DFT results

compound & space group & system & method & remark & result & experiment \\
\hline
ZnSiN$_2$ & I$\bar{4}$2d & +2% biaxial strain in the (110) plane & PET-OMat-S (machine-learned potential) & without LO-TO splitting & highest Γ-point phonon frequency 830 cm^-1 & - \\
ordered Ba$_{0.5}$Sr$_{0.5}$CaGe & Pmn2$_1$ & - & MN12-SX & - & theoretical band gap E$_g$ 0.84 eV & - \\
CsAlC$_2$S$_6$ & R$\bar{3}$ & - & mTASK & doubtful & effective mass of electrons 0.88 m_0 & - \\
AgSnGaF6 & P312 & at 20 GPa & rMGGAC & - & theoretical minimum vertical band gap 2.263 eV & - \\
MgZrN$_2$ & R$\bar{3}$m & +2% biaxial strain in the (0001) plane & r2SCAN & - & strain energy per atom 14.06 meV/atom; half-trace of the in-plane stress tensor (compression negative) 9.745 GPa & - \\
ordered Mg$_{0.25}$Cd$_{0.5}$Hg$_{0.25}$S & Pm & -1.2% uniaxial strain along [001] & r2SCAN & - & maximum first-shell Mg–neighbour separation r$_{max}$ 2.467 Å; strain averaged over the two transverse directions 0.427 % & - \\
In$_2$B$_3$As$_2$Sb$_3$ & Imm2 & - & SCAN+rVV10 & - & enthalpy of formation 0.32 eV per atom & - \\
SrHfO$_3$ & Cmcm & +3% biaxial strain in the (001) plane & r2SCAN & - & strain energy per atom 21.89 meV/atom; half-trace of the in-plane stress tensor (compression negative) 8.280 GPa & - \\
Al$_4$N$_3$P & Pm & +1.5% biaxial strain in the (001) plane & HSE06 & - & theoretical band gap E$_g$ 1.48 eV & - \\
2H-NbSe$_2$ & - & +1.5% biaxial strain in the (0001) plane & r²SCAN+D3(BJ) & - & a-axis lattice constant 3.510 Å; c 12.81 Å; ρ 6.094 g cm⁻³; average nearest-neighbor distance 2.610 Å; shortest Se nearest-neighbour distance 2.610 Å; maximum first-shell Se–neighbour separation r$_{max}$ 2.610 Å & unstrained NbSe2 (2Ha-NbS2 type, P63/mmc): a = 3.442, c = 12.54 Å (293 K); unstrained NbSe2 (hexagonal, P63/mmc): density 6.3 g/cm³ (298 K) \\
LaRuSn & P4/nmm & - & BEEF-vdW & - & enthalpy of formation -0.53 eV per atom & - \\
MgY2Cu & P4/mmm & on the lattice of MgY2Ag & r2SCAN & - & basal-plane ρ$_e$-ph at 300 K 43.89 micro-ohm cm; phonon-limited resistivity along the c axis at 300 K 70.02 micro-ohm cm; e-ph coupling constant 0.665; mean free path of electrons at 300 K 3.146 nm & - \\
CrCu$_4$In & F$\bar{4}$3m & - & r2SCAN & - & cell volume per atom 13.7 Å3/atom & - \\
Ga$_2$At$_3$ & I4$_1$/amd & -1.5% biaxial strain in the (110) plane & HSE06 & - & strain energy per atom 1.469 meV/atom; half-trace of the in-plane stress tensor (compression negative) -0.427 GPa & - \\
Ru$_4$Zr$_3$Ge & Im$\bar{3}$m & - & HSE06 & - & cell volume per atom 16.0 Å3/atom & - \\
In$_5$Ga$_2$P$_5$As$_2$ & R3m & at 3 GPa & r2SCAN & without LO-TO splitting & highest Γ-point phonon frequency 383 cm^-1 & - \\
PbGe₂SSeTe & I4mm & - & revTPSS & - & enthalpy of formation -0.28 eV per atom & - \\
Si$_2$CGe & Pmn2$_1$ & +2.4% uniaxial strain along [010] & r2SCAN & - & electronic density of states near the Fermi level (within about 0.2 eV) 0.160 states/eV per atom; strain energy per atom 5.152 meV/atom; uniaxial tensile stress (negative in compression) 4.458 GPa & - \\
ordered PbSn$_{0.5}$Ge$_{0.5}$As$_2$ & I$\bar{4}$ & - & PET-MAD-S 1.6 (machine-learned potential) & without LO-TO splitting & highest Γ-point phonon frequency 252 cm^-1 & - \\
GeAlSbSe & P3m1 & - & r²SCAN+D3(BJ) & - & ρ 4.535 g cm⁻³; average nearest-neighbor distance 2.490 Å; a-axis lattice constant 3.933 Å; c 8.209 Å; ⟨d⟩ from the Al site to its 4 NNs 2.472 Å & - \\
ordered Mg$_{0.8}$Zn$_{0.2}$S$_{0.8}$Te$_{0.2}$ & I$\bar{4}$ & - & SevenNet-l3i5 (machine-learned potential) & - & cell volume per atom 24.3 Å3/atom & - \\
CsInSe$_2$ & I$\bar{4}$m2 & - & SG4 & - & frequency of the lowest Γ-point optical mode (negative values denote imaginary frequencies) 53.80 cm^-1 & - \\
brookite TiO2 & Pbca & -0.8% uniaxial strain along [001] & Buckingham (force field) & - & cell volume per atom 10.5 Å3/atom & unstrained TiO2 (Pbca): volume 10.72 Å³/atom (diffraction) \\
ZrVSn & P4/nmm & - & SCAN & doubtful: it includes the strain energy of another functional's geometry & enthalpy of formation -0.43 eV per atom & - \\